Compound & Symmetry & System & Functional & Result & expt. \\
\hline
Nb10Ge7(20-21) surface & P-31m & - & DFT (r2SCAN) & work function 4.15 eV & - \\
Cs2NiAs2 & Cmcm & - & DFT (r2SCAN) & average volume per atom 32.4 Å3/atom & - \\
SrHf(BO3)2 & R-3 & - & hybrid DFT (HSE06) & calculated band-gap energy 7.04 eV & - \\
Ba4Fe4O11 & Cmmm & - & DFT (r2SCAN) & bulk modulus K 116 GPa & - \\
Li2C2O2N8·4H2O & P-1 & - & r2SCAN+D4 & net magnetization 0.00 μ_B/atom & - \\
Li3Ca2SbO6 & C2/m & - & hybrid DFT (HSE06) & net magnetization 0.00 μ_B/atom & - \\
α-PbO2-type GeO2 & Pbcn & - & DFT (r2SCAN) & elongation of the equilibrium crystal shape 1.019; flatness of the Wulff construction 1.16; percentage area of the main crystallographic form in the equilibrium habit 31 %; mean surface energy of the equilibrium morphology 1.41 J/m2; 5 nm particle formation energy -1.680 eV per atom; Wulff shape sphericity Ψ 0.95 & - \\
pyrite-type GeN2 & Pa-3 & V on Ge's site & the study of a defect (r2SCAN, against HSE06's band edges) & ΔH_f of the defect at E_F = E_VBM + E_g/2 in its most favorable growth limit 0.08 eV & - \\
Na7Al2Sb5 & P21/m & (100) surface & DFT (r2SCAN) & ΔE_ads of undissociated CH4 at the r²SCAN level -0.11 eV & - \\
AgRhS2 & P2_1/m & - & r2SCAN+D4 & shear modulus of elasticity 24 GPa; elastic modulus 68 GPa & - \\
Zn16VW7O32 & C2 & - & r2SCAN+U & shear modulus of elasticity 44 GPa; elastic modulus 114 GPa & - \\
Ag2CdSnSeS3 & Cm & Co on Ag's site & r2SCAN+rVV10, against HSE06's band edges & donor ionisation energy (E_C − E_D) 0.14 eV; distance of the deepest charge transition level from the closer band edge 0.14 eV & - \\
Cu2ZnGeTe3S & Cm & neutral S vacancy, S-rich & r2SCAN+rVV10 & defect formation enthalpy ΔH_f 2.70 eV & - \\
Cu2PdTe6 & P2_1/c & - & r2SCAN+rVV10 & net magnetization 0.00 μ_B/atom & - \\
SrBiS2F & P4/nmm & hydrogen interstitial defect (H_{i}) & r2SCAN+rVV10, against HSE06's band edges & E_f(H_i⁺, E_F = E_VBM) -0.27 eV & - \\
Ca3AlN3 & P2_1/c & - & hybrid DFT (HSE06) & calculated band-gap energy 3.70 eV & - \\
BiInO2 & P6_3/mmc & - & r2SCAN+rVV10 & elongation of the equilibrium crystal shape 1.2; flatness of the Wulff construction 1; mean surface energy of the equilibrium morphology 0.97 J/m2; 5 nm particle formation energy -1.286 eV per atom; Wulff shape sphericity Ψ 0.94 & - \\
Ti4GeN2 & Cmcm & (130) surface & DFT (r2SCAN) & CO adsorption energy using the regularized-restored SCAN (r²SCAN) functional -2.446 eV & - \\
ZnHf6N4 & Cmcm & neutral missing nitrogen atom (v_{N}) & DFT (r2SCAN) & net moment change per monovacancy (ΔM_vac) 0.00 μ_B & - \\
KNdTe4 & P4/nbm & - & r2SCAN+rVV10 & bulk modulus K 30 GPa & - \\
Zr3TiCu2 & P4mm & - & DFT (r2SCAN) & heat of formation -0.11 eV per atom & - \\
GeSiSe3 & C2/m & - & rev-vdW-DF2 & net magnetization 0.00 μ_B/atom & - \\
V3B2 & P4/mbm & interstitial H & DFT (r2SCAN) & binding energy of a single interstitial H atom 0.10 eV; change in cell volume induced by one extra hydrogen atom 2.2 Å3; change in total magnetic moment of the cell on adding one H atom 0.00 μ_B & - \\
LiH5C3O4 & P2_1/c & - & hybrid DFT (HSE06) & calculated E_g (direct) 6.73 eV & - \\
Bi3Te4 & P-3m1 & - & rev-vdW-DF2 & heat of formation -0.21 eV per atom & - \\
Sc3SiSe2 & C2/c & - & DFT (r2SCAN) & heat of formation -1.54 eV per atom & - \\
Mn4Ta2O9 & P-3c1 & double counting: following, kelvin: 600 & PBEsol+DMFT at 600 K & smaller of the magnetic-ion shares of the valence and conduction band edge states in DMFT, taken as 0 when no gap exists or a wide band sets it 5 % & - \\
Sr2FeWO6 & P21/c & - & DFT (r2SCAN) & mass per unit volume 6.86 g/cm^3; formation energy ΔE_cp relative to the most competing phases 6 meV atom⁻¹; E_coh per atom 6.00 eV per atom & - \\
Y2Zn2Ga3 & Cmcm & - & DFT (r2SCAN) & energy cost of the most favourable interchange of two atoms of different species 0.25 eV & - \\
perovskite-type GdRh3B & - & - & r2SCAN+rVV10 & average volume per atom 14.6 Å3/atom & volume 14.64 Å³/atom (diffraction) \\
Zn7Mo6O24 & P-1 & neutral missing zinc atom (v_{Zn}) & r2SCANh & net moment change per monovacancy (ΔM_vac) 0.00 μ_B & - \\
Ta3Te4S2 & C2/m & - & r2SCAN+D4 & mass per unit volume 8.10 g/cm^3; formation energy ΔE_cp relative to the most competing phases 66 meV atom⁻¹; Fermi-level density of states 0.31 per eV per atom & - \\